Computed values

monoclinic HfO2 [P21/c], (010) surface, 7.8 Å film
functional: PBE0@PBE
electron affinity: 1.26 eV
experiment: HfO2 (phase not stated): electron affinity 2.5 eV

(112̄0) K₄NaCl₅ surface [R3̄m, #166], slab thickness = 4.4 Å
functional: GGA-PBE
electron affinity: 1.58 eV

(112̄0) CdZnTe₂ surface [P3m1, #156], slab thickness = 9.0 Å
functional: PBE+D4
electron affinity: 3.46 eV

WS₂ [P6₃/mmc, #194], 2D sheet, 1 monolayer
functional: DFT-LDA
electron affinity: 4.04 eV
experiment: WS2 (R3m): electron affinity 3.62 eV (film, 1 layer, inverse photoemission with UPS)

3R-MoSe₂, 2D sheet, 1 monolayer
functional: rVV10
electron affinity: 4.06 eV

(110) B1 CaSe surface, slab thickness = 6.3 Å
functional: HSE06 hybrid DFT
electron affinity: 2.54 eV
experiment: CaSe (Fm-3m): electron affinity 2.32 eV (temperature dependence of conductivity and thermionic emission)

(101) PtS surface [P4₂/mmc, #131], slab thickness = 12.2 Å
functional: GGA-PBE
electron affinity: 4.96 eV

Sn3SiS8, sheet
functional: DFT-LDA
electron affinity: 5.69 eV

GeO₂, (001) slab, ~9 Å thick, outermost O replaced by S
functional: HSE06 hybrid DFT
electron affinity: 5.03 eV

(112̄0) PbSb2O6-type SrSb₂O₆ surface, slab thickness = 8.0 Å
functional: GGA-PBE
electron affinity: 5.17 eV

(0001) β-Si₃N₄ surface, slab thickness = 5.8 Å
functional: GGA-PBEsol
electron affinity: 3.90 eV
experiment: Si3N4 (amorphous): electron affinity 2 eV

(110) ZnTe surface, slab thickness = 8.7 Å
functional: r2SCAN+D4
electron affinity: 3.07 eV
experiment: ZnTe (cubic, F-43m): electron affinity 3.5 eV

Ga3Al2Sb5 [I-4m2], (100) surface, 6.6 Å film
functional: GGA-PBE
electron affinity: 4.60 eV

BiSbSeTe₂, 2D sheet
functional: DFT-LDA
electron affinity: 4.45 eV

SnSiO4 [P21/c], (010) surface, 4.6 Å film
functional: RPBE+D3
electron affinity: 5.50 eV

InGa5As6 [Cm], (010) surface, 6.2 Å film
functional: GGA-PBE
electron affinity: 4.68 eV